Calculated properties

- SnHgS2 (R-3m): MACE-MPA-0 (machine-learned potential) elastic tensor component C$_{11}$ 75.96 GPa, elastic tensor component C$_{12}$ 67.24 GPa, elastic tensor component C$_{13}$ 55.81 GPa, elastic tensor component C$_{33}$ 80.84 GPa, elastic tensor component C$_{44}$ -7.18 GPa
- W$_{2}$Ti$_{2}$Si$_{3}$Ge (Pmm2): PET-OMAD-S (machine-learned potential) mean atomic volume 15 Å3/atom
- Ag3Sb (Pmm2): r2SCAN calculated energy gap 0.0 eV [experiment: Ag3Sb (phase not stated): band gap = 0 eV (metallic, no gap)]
- CuZr (Cm): PBEsol mean atomic volume 17 Å3/atom
- Ba$_{2}$CaWO$_{6}$ (I4/m), (110)-plane biaxial strain: -4.5%, cell clamped out of plane: LDA calculated energy gap 2.8 eV [experiment: unstrained Ba2CaWO6 (I4/m): band gap = 3.6 eV (powder, diffuse reflectance)]
- CaPd2P2 (I4/mmm): PET-OMat-S (machine-learned potential) (remark: without LO-TO splitting) ω$_{max}$(Γ) 424 1/cm
- TeMoO6 (P4mm): LDA E$_{form}$ -1.4 eV atom⁻¹
- Nb$_{4}$CN$_{3}$ (Pm): PBE mean atomic volume 12 Å3/atom
- Al$_{2}$PAs (P3m1): PBEsol mean atomic volume 22 Å3/atom
- YGa$_{2}$N$_{3}$ (C2/c): PET-OMat-S (machine-learned potential) mean atomic volume 12 Å3/atom
- W2MoCrC4 (Pmm2), Pmm2 order with 22% unlike pairs: LDA calculated energy gap 0.0 eV
- Ru$_{4}$Co (R$\bar{3}$m), biaxially strained by -2.4% in the (0001) plane: PET-OMat-S (machine-learned potential) elastic strain energy 31.87 meV/atom, mean in-plane stress σ$_{∥}$ (positive = tensile) -17.18 GPa